alpha-Sr2VO4 (space group I4/mmm) by PBEsol+DMFT → computed energy band gap 0.0 eV [expt.: Sr2VO4 (I4/mmm): band gap 0.2 eV (film, optical conductivity)]
orthorhombic MnIr5(010) (space group No. 65), 5.7 Å thick film by GGA-PBEsol → net spin moment 0.3 μ_B/atom
tetragonal Ba2Mn3As2O2(100) (space group No. 139), 7.8 Å thick film by HSE06 (remark: not the ground state; doubtful: it includes the strain energy of another functional's geometry) → specific surface energy 0.7 J/m^2
monoclinic IrSnS4 (space group No. 10), two-dimensional crystal, 1-layer by LDA → DOS near EF (about ±0.2 eV) 0.899 states/eV per atom
211 MAX phase Ti2AlC, Ti-site vanadium, 1 in every 16 substituted by r²SCAN → DOS near EF (about ±0.4 eV) 0.372 states/eV per atom
NiAs-type SnCu (space group No. 194), Sn-site Re, 1 in every 16 substituted by GGA-PBEsol → DOS near EF (about ±0.4 eV) 0.416 states/eV per atom
tetragonal YBiO2I2 (space group No. 99), two-dimensional crystal, layer count 3 by BEEF-vdW (remark: doubtful) → CBM depth below vacuum 4.9 eV
tetragonal Co2PdSi2(100) (space group No. 127), 13.2 Å thick film by r²SCAN (remark: doubtful: the cells may be in different spin or electronic states, so their differences needn't come from the stated change) → WF 4.8 eV
MgSc6SnN8 (space group P-42m), neutral N vacancy (next to 1 Mg and 3 Sc), 32-atom cell by GGA-PBEsol (remark: doubtful) → net spin magnetic moment per cell 0.052 μ_B, largest atomic spin magnetic moment 0.003 μ_B
HfSeTe (space group P3m1) by r²SCAN → DOS near EF (about ±0.4 eV) 0.158 states/eV per atom
rock salt ZrC (space group No. 225), Zr-site Sc, 1 in every 16 substituted by HSE06 → DOS near EF (about ±0.4 eV) 0.134 states/eV per atom
L10 CoPt (space group P4/mmm), Ir substituting for Pt, 25% Ir by r2SCAN+SOC → DOS near EF (about ±0.4 eV) 0.898 states/eV per atom, net spin magnetic moment per cell 9.999 μ_B, largest atomic spin magnetic moment 2.100 μ_B, maximum absolute local orbital moment 0.090 μ_B
orthorhombic Au6Ag5Ge (space group No. 71), neutral Ag antisite on the Au site (next to 6 Ag, 4 Au and 2 Ge), 36-site supercell, all Δμ = 0 relative to the elemental phases by vdW-DF-C09 (remark: doubtful: it includes the strain energy of another functional's geometry) → formation energy 0.0 eV
tetragonal ZrTiCu2Si4 (space group No. 99), neutral vacant Ti site, simulation box of 32 atoms by r²SCAN → average outward breathing displacement of the defect's nearest neighbours -0.051 Å, largest displacement magnitude among host-lattice atoms 0.093 Å
Ca3Ni4In4, (001) film, about 8 Å thick (on the ordered crystal's own axes), with Tl for the outermost In by HISS → computed energy band gap 0.0 eV
monoclinic Ru4Ni3(100) (space group No. 12), 8.5 Å thick film by HSE06 → DOS near EF (about ±0.2 eV) 0.882 states/eV per atom